With PW91, we obtain for a thin film exposing the (100) face of MoWSi₄ (approximately 8 Å in thickness, {001}-oriented with respect to the parent tetragonal axes) an electronic DOS in a window of about ±0.2 eV centered on the Fermi energy of 0.548 states/eV per atom.
With PBE, we obtain for orthorhombic Sn₂Au₃Mn₃ (Amm2) (remark: doubtful) a c-axis length of 9.739 Å.
Calculations on a thin film exposing the (110) face of LiI (with a thickness of about 11 Å) with HSE06@PBE yield a computed band-gap energy of 4.47 eV.
Calculations on Al_Si (site 2 of 2) in monoclinic SiO₂ (P2₁) (sublattice concentration 1/12) with PBEsol yield a net magnetic moment of the simulation cell (spin only) of 1.001 Bohr magnetons and a maximum site-projected spin moment of 0.141 Bohr magnetons.
With r2SCAN, we obtain for rhombohedral Al₂O₃ (R3m) a computed band-gap energy of 5.07 eV. In the lab, Al2O3 (sapphire, R-3c) shows a band gap of 9.0 eV (300 K).
With PBEsol, we obtain for neutral Fᵢ in trigonal AlIn₂N₃ (P3m1) (pure-element reservoirs, 36-atom supercell) (remark: doubtful: it includes the strain energy of another functional's geometry) a defect formation enthalpy ΔHf of -1.44 eV.
Calculations on the (010) surface of PdNiSi2 (Pmn21) (16.1 Å film) with MACE-MPA-0 (machine-learned potential) yield a specific surface energy of 1.54 J/m^2.
With rVV10, we obtain for SnGeSe2 (Pmc21) a formation energy from the elements of -0.36 eV atom⁻¹.
With PBEsol, we obtain for a thin film exposing the (110) face of AgAu₅ (t_film ≈ 8 Å, surface ∥ parent {210}_cubic, outermost Au → Ni) a maximum site-projected spin moment of 0.392 Bohr magnetons.
With r2SCAN, we obtain for Th8CdCu3 (P422) (remark: doubtful: the k-mesh, or the interpolation on it, may be too coarse) a lattice constant a of 7.504 Å and a c-axis length of 5.643 Å.
Calculations on a trigonal Zn₂HgTe₃(11-20) slab (P3m1) (8.8 Å thick) with PBEsol yield a computed band-gap energy of 1.26 eV.
Calculations on trigonal AlGa₂YN₄ (P3m1) with PBEsol yield a lattice constant a of 3.283 Å, a c-axis length of 10.81 Å, a volumetric mass density of 5.123 g/cm^3, a mean NN distance of 1.961 Å and an average distance between Al and its 4 nearest neighbours of 1.958 Å.
Calculations on a hexagonal close-packed Ni(11-20) slab (5.0 Å thick) with PBE yield an E_vac − EF of 4.43 eV. In the lab, Ni (phase not stated) shows a work function of 5.15 eV (thermionic).
With PBEsol, we obtain for P_Se (7-fold site) in hexagonal ZnNa₆Se₄ (P6₃mc) (sublattice concentration 1/16) a substitutional energy of 2.82 eV.
Calculations on neutral V_Te (next to 3 Bi and 3 Sn) in a sheet of BiSnSbTe₄ (pure-element reservoirs, 28-atom supercell) with MACE-MPA-0 (machine-learned potential) yield a defect formation enthalpy ΔHf of 1.41 eV.
With HSE06@PBE, we obtain for MgSiO3 (C2/m) a computed band-gap energy of 6.49 eV. When MgSiO3 (enstatite, Pbca) is measured, the band gap is 8.8 eV (300 K, normal-incidence specular reflectance).
Calculations on neutral Biᵢ in rhombohedral FeBiSc₂O₆ (R3) (pure-element reservoirs, 40-atom supercell) with SCAN (remark: doubtful: it includes the strain energy of another functional's geometry) yield a defect formation enthalpy ΔHf of 4.64 eV.
With PBE+D3(BJ), we obtain for a nanosheet of rhombohedral WSSe (R3m) (thickness of 2 layers) a computed direct band gap of 1.270 eV. Measurements on WSSe (alloy, P63/mmc) find an optical gap of 1.77 eV (1 layer, micro-photoluminescence peak).
Calculations on neutral Hᵢ in orthorhombic MoW₃O₁₂ (Pmm2) (pure-element reservoirs, 32-atom supercell) with PBE (remark: doubtful: the cells may differ in a second way, such as a distortion that only some of them made, so their differences needn't come from the stated change) yield a defect formation enthalpy ΔHf of 2.35 eV.
Calculations on P_O (3-fold site) in monoclinic TiMgO₃ (C2/m) (sublattice concentration 1/18) with TPSS yield a computed largest Eg near the Fermi energy of 1.554 eV and a computed highest occupied to lowest unoccupied eigenvalue gap of 0.129 eV. When undoped TiMgO3 (R-3) is measured, the band gap is 3.7 eV (298 K).
With PET-OMat-S+D3(BJ) (machine-learned potential), we obtain for Ga substituting for Pb in TiPb2S6 (P-3m1) (1 in 8) a substitutional energy of -0.74 eV.
Calculations on a rhombohedral AlIn₄P₃As₂(11-20) slab (R3m) (6.2 Å thick) with PBEsol yield a computed direct band gap of 0.663 eV.
With PBE+D3, we obtain for tetragonal InP (P4/nmm) (remark: doubtful) a DOS at EF of 0.237 states/eV per atom.
With r2SCAN, we obtain for neutral V_O (site 1 of 2) in trirutile Ta₂CoO₆ (supercell of 36 atoms) a mean outward displacement of first-shell atoms from the defect site of 0.081 Å and a maximum host-atom displacement Δr_max of 0.278 Å.
Calculations on orthorhombic AuTe₂I (Pmma) with PBE yield a lattice constant a of 12.97 Å, a b of 4.134 Å, a c-axis length of 4.820 Å, a volumetric mass density of 7.441 g/cm^3, a mean NN distance of 2.911 Å and an average distance between Te and its 3 nearest neighbours of 2.762 Å. Measurements on it find a = 12.579, b = 4.056, c = 4.741 Å (diffraction, on the paper's own axes).
With PBEsol, we obtain for Zn_Cu in NiAs-type CuSn (P6₃/mmc) (sublattice concentration 1/16) an electronic DOS in a window of about ±0.4 eV centered on the Fermi energy of 0.316 states/eV per atom.
With PBE+D3, we obtain for a nanosheet of monoclinic BeSnS₂ (Cm) (thickness of 3 layers) (remark: doubtful) an EA of 4.47 eV.
Calculations on the (100) surface of W3Mo2 (C2/m) (6.4 Å film) with PET-OMAD-S (machine-learned potential) yield a specific surface energy of 3.67 J/m^2.
Calculations on an orthorhombic HfWO₄(100) slab (Pmmm) (7.6 Å thick) with PBEsol yield an electronic DOS in a window of about ±0.2 eV centered on the Fermi energy of 0.278 states/eV per atom.
Calculations on SnGeSi14 (Cm) with TPSS (remark: doubtful: it includes the strain energy of another functional's geometry) yield an energy relative to the composition-weighted average of GeSi₇ and SnSi₇ in their Pm forms of 3.610 meV/atom.
Calculations on the (10-10) surface of MoCrC2 (P-3m1) (9.7 Å film) with PBEsol (remark: doubtful) yield a mean NN distance of 2.023 Å, a distance between the top and bottom atomic planes of the slab of 8.335 Å and a minimum atomic pair distance r_min of 1.936 Å.
With PBEsol, we obtain for a neutral Nb-on-Ta antisite in Li2TaNbO6 (R3) (40-atom cell) a mean outward displacement of first-shell atoms from the defect site of -0.002 Å and a maximum host-atom displacement Δr_max of 0.027 Å.